First-principles data

| crystal | space group | method | remark | cell volume per atom [Å³ per atom] | lab value |
|---|---|---|---|---|---|
| HgIn₄Sb₄Te | Cm, monoclinic | r2SCAN meta-GGA | - | 35.4 | - |
| Sc₂Co₃RhSn₂ | Fmmm, orthorhombic | r2SCAN meta-GGA | - | 15.5 | - |
| K4TlInCl6 | C2/m | DFT-LDA | - | 28.9 | - |
| CeAgAs2 | P4/nmm | MACE-MPA-0 (machine-learned potential) | - | 21.6 | volume = 21.88 Å³/atom (diffraction) |
| TaTe₂Se₂ | Pma2, orthorhombic | DFT (PBEsol) | - | 25.4 | - |
| ordered Mg₀.₂₅Zn₀.₇₅Se₀.₁₂₅S₀.₃₇₅Te₀.₅ | Fmm2, orthorhombic | SevenNet-l3i5 (machine-learned potential) | - | 26.0 | - |
| Sc₆Bi₂SbSe₃ | C2/m, monoclinic | DFT-LDA | - | 21.9 | - |
| MnFe₁₁Pt₄Pd₂Ni₂ | I4mm, tetragonal | PET-OMat-S (machine-learned potential) | - | 13.0 | - |
| ordered Hg₀.₂₅Zn₀.₇₅Te | Cm, monoclinic | r²SCAN+D3(BJ) | - | 29.6 | - |
| Pt₂AgTe₃ | P3̄m1, trigonal | r2SCAN meta-GGA | - | 24.6 | - |
| MnCr3Pt12 | Im-3m | DFT (PBEsol) | - | 14.4 | - |
| Ru₄Rh₅ | I4/mmm, tetragonal | r2SCAN meta-GGA | - | 13.6 | - |
| ordered Ir₂Te₀.₇₅S₂.₂₅ | P1, triclinic | PET-OMAD-S+D3(BJ) (machine-learned potential) | - | 16.8 | - |
| Ni₄Cu | I4/mmm, tetragonal | DFT (PBEsol) | - | 10.5 | - |
| ordered Hf₀.₅Zr₀.₅Ga | I4₁md, tetragonal | r2SCAN meta-GGA | - | 18.8 | - |
| Hf3Zr3S2Se10 | Cm | rev-vdW-DF2 | - | 24.6 | - |
| HoCd₂ | P6/mmm, hexagonal | DFT (PBEsol) | - | 23.6 | - |
| V₅GaGe₂ | I4/mcm, tetragonal | DFT (PBEsol) | - | 13.4 | - |
| K2MnHgCl6 | P-1 | HSE06 hybrid DFT | not the ground state | 27.5 | - |
| CoPt3Cu8Al2 | Pm | HSE06 hybrid DFT | doubtful | 13.4 | - |
| Sr4Ca2SSe3Te2 | C2/m | r2SCAN meta-GGA | - | 31.3 | - |
| BaCu₂Al | R3̄m, rhombohedral | r2SCAN meta-GGA | - | 23.0 | - |
| Zr₃In₄ | P4/mbm, tetragonal | r2SCAN meta-GGA | - | 23.8 | - |
| MoVC₂ | P3̄m1, trigonal | r2SCAN meta-GGA | - | 9.9 | - |
| Zr2Mo3Ir | P63/mmc | r2SCAN meta-GGA | - | 17.8 | - |
| PdAu₂Al₆ | Immm, orthorhombic | r2SCAN meta-GGA | - | 17.8 | - |
| indium(II) telluride-I | - | DFT (PBEsol) | - | 30.5 | InTe (Fm-3m): volume = 29.22 Å³/atom (diffraction) |
| ordered GeMgS₁.₅Te₀.₅ | Cm, monoclinic | PET-MAD-S 1.6 (machine-learned potential) | - | 21.8 | - |
| Fe₆AlGa₂B₆ | C2/m, monoclinic | r2SCAN meta-GGA | - | 9.1 | - |
| BiSbAsP | P1, triclinic | MACE-MPA-0 (machine-learned potential) | - | 27.1 | - |
| TiCuGeSi | P4/nmm, tetragonal | DFT (PBEsol) | - | 13.9 | - |
| La₂FeAlC | P4/mmm, tetragonal | rMS-RPBEl | doubtful | 21.6 | - |